With PBE+D3(BJ), we obtain for trigonal Ga8Se7S (P3m1) a lattice constant a of 3.758 Å and a lattice constant c of 31.69 Å.
In experiments on NiO (R-3m), a = 4.18 Å (NaCl type, rhombohedrally distorted). Calculations on rhombohedral NiO (R-3m) with PBEsol yield a lattice constant a of 2.923 Å and a lattice constant c of 7.090 Å.
Calculations on trigonal Al3CuNi (P3m1) with PBEsol yield a lattice constant a of 4.068 Å, a lattice constant c of 4.891 Å, a density of 4.814 g/cm³, a mean distance to the nearest neighbour of 2.429 Å and a shortest distance between two atoms of 2.409 Å.
As measured, TaBaS3 (P63/mmc) has a = 6.846, c = 5.744 Å (hexagonal, BaVS3 type) and a density of 5.8 g/cm³ (hexagonal, BaVS3 type). With PBEsol, we obtain for hexagonal TaBaS3 (P63/mmc) a lattice constant a of 6.794 Å, a lattice constant c of 5.648 Å, a density of 6.096 g/cm³, a mean distance to the nearest neighbour of 2.658 Å and a shortest distance between two atoms of 2.474 Å.
With rev-vdW-DF2, we obtain for As substituting for Te (site 2 of 7) in GeBi2Sb2Te7 (P3m1) (1 in 21) a lattice constant a of 4.317 Å, a lattice constant c of 23.65 Å, a mean distance from the doped site to its 3 nearest neighbours of 2.792 Å and a change in volume per atom of -1.576 %.
When TaInO4 (P2/c) is measured, a = 4.826, b = 5.775, c = 5.155 Å (wolframite, powder XRD, on the paper's own axes). With PBEsol, we obtain for wolframite TaInO4 (P2/c) a lattice constant a of 4.841 Å, a lattice constant b of 5.808 Å, a lattice constant c of 5.169 Å, a density of 8.223 g/cm³, a mean distance to the nearest neighbour of 1.967 Å and a β of the conventional cell of 91.27 °.
Calculations on orthorhombic SnMg2S3 (Immm) with PBEsol yield a lattice constant a of 3.776 Å, a lattice constant b of 5.490 Å, a lattice constant c of 11.49 Å, a density of 3.675 g/cm³, a mean distance to the nearest neighbour of 2.614 Å and a shortest distance between two atoms of 2.564 Å.
With PBE, we obtain for tetragonal InAgMg6 (P4/mmm) a lattice constant a of 4.423 Å and a lattice constant c of 8.820 Å.
Calculations on trigonal WHfCN (P3m1) with r2SCAN yield a lattice constant a of 2.987 Å and a lattice constant c of 5.789 Å.
Calculations on rhombohedral AlIn4As2Sb3 (R3m) with PBE yield a lattice constant a of 4.510 Å, a lattice constant c of 55.22 Å, a density of 5.129 g/cm³, a mean distance to the nearest neighbour of 2.708 Å and a shortest distance between two atoms of 2.672 Å.
Calculations on trigonal Ge2Al2Se5 (P-3m1) with rVV10 yield a lattice constant a of 3.858 Å, a lattice constant c of 15.97 Å, a density of 4.792 g/cm³, a mean distance to the nearest neighbour of 2.689 Å and a mean spacing of the layers of 15.97 Å.
With PBEsol, we obtain for Sn_Sb in rhombohedral Au5Sb (R32) (1 out of 4) a lattice constant a of 5.146 Å, a lattice constant c of 14.14 Å, a mean distance from the doped site to its 12 nearest neighbours of 2.939 Å and a change in volume per atom of -0.533 %.
In experiments on Ca3BN3 (P4/mmm), a = 3.549, c = 8.214 Å (diffraction). With PBEsol, we obtain for tetragonal Ca3BN3 (P4/mmm) a lattice constant a of 3.524 Å, a lattice constant c of 8.081 Å, a density of 2.864 g/cm³, a mean distance to the nearest neighbour of 1.897 Å and a shortest distance between two atoms of 1.353 Å.
Calculations on Cu_Zn in tetragonal ZnF2 (1 out of 8) with r2SCAN yield a lattice constant a of 4.689 Å, a lattice constant c of 3.152 Å, a mean distance from the doped site to its 6 nearest neighbours of 2.035 Å and a change in volume per atom of -0.306 %.
With PBE+D3(BJ), we obtain for trigonal Sn2TiHfS8 (P3m1) a lattice constant a of 3.582 Å and a lattice constant c of 22.92 Å.
Calculations on GaAl5As6 (Pmm2) with PBE yield a lattice constant a of 4.057 Å, a lattice constant b of 12.18 Å, a lattice constant c of 5.728 Å, a density of 3.838 g/cm³, a mean distance to the nearest neighbour of 2.482 Å and a mean distance from As to its 4 nearest neighbours of 2.483 Å.
With PBE, we obtain for rhombohedral AuRbC2N2 (R-3) a lattice constant a of 8.019 Å, a lattice constant c of 26.46 Å, a density of 3.393 g/cm³, a mean distance to the nearest neighbour of 1.622 Å and a mean distance from Au to its 2 nearest neighbours of 1.977 Å.
Calculations on Fe_Al in hexagonal AlB2 (P6/mmm) (1 out of 8) with PBEsol yield a lattice constant a of 2.984 Å, a lattice constant c of 3.210 Å, a mean distance from the doped site to its 12 nearest neighbours of 2.332 Å and a change in volume per atom of -2.549 %.
With PBE+D3(BJ), we obtain for P substituting for Se (site 1 of 3) in Hf4S2Se3Te3 (P3m1) (1 in 9) a lattice constant a of 3.731 Å, a lattice constant c of 24.85 Å, a mean distance from the doped site to its 3 nearest neighbours of 2.509 Å and a change in volume per atom of -0.841 %.
With r2SCAN, we obtain for monoclinic MoW2V2C3N2 (Cm) a lattice constant a of 12.12 Å, a lattice constant b of 2.857 Å, a lattice constant c of 5.634 Å and a β of the conventional cell of 95.22 °.
With PBE, we obtain for rhombohedral Al2PAs (R3m) a lattice constant a of 3.971 Å, a lattice constant c of 19.46 Å, a density of 2.995 g/cm³, a mean distance to the nearest neighbour of 2.410 Å and a shortest distance between two atoms of 2.386 Å.
Calculations on rhombohedral CdSiN2 (R3m) with PBE yield a lattice constant a of 3.169 Å and a lattice constant c of 17.32 Å.
With PBE, we obtain for Ta substituting for W (site 1 of 2) in W3MoO12 (Pmm2) (1 in 6) a lattice constant a of 5.376 Å, a lattice constant b of 10.74 Å, a lattice constant c of 4.020 Å, a mean distance from the doped site to its 5 nearest neighbours of 1.946 Å and a change in volume per atom of 0.858 %.
With r2SCAN, we obtain for B substituting for Si (site 3 of 3) in Sn2Si5Ge7 (Cm) (1 in 10) a lattice constant a of 6.906 Å, a lattice constant b of 28.19 Å, a lattice constant c of 3.940 Å, a mean distance from the doped site to its 4 nearest neighbours of 2.167 Å and a change in volume per atom of -3.046 %.